Computed values

Compound, Symmetry, Functional, RPA atomic volume [Å³/atom], measured
hexahydroborite (Ca[B(OH)4]2·2H2O), -, the RPA on the volume (on r²SCAN's orbitals), 8.18, volume = 8.27 Å³/atom (diffraction)
Th2SnN2, I4/mmm, the RPA on the volume (on r²SCAN's orbitals), 23.00, -
Th2Al2C3, Pnnm, the RPA on the volume (on r²SCAN's orbitals), 15.78, -
H7 Sr4, P-43m, the RPA on the volume (on r²SCAN's orbitals), 18.04, -
spinel Y2MgS4, -, the RPA on the volume (on r²SCAN's orbitals), 24.23, -
Li2SbSe3, P-1, the RPA on the volume (on r²SCAN's orbitals), 24.08, -
B1 S3 Tl3, P21/m, the RPA on the volume (on r²SCAN's orbitals), 24.87, volume = 24.98 Å³/atom (diffraction)
H3 K1 Li2 O3, Cmcm, the RPA on the volume (on r²SCAN's orbitals), 9.85, -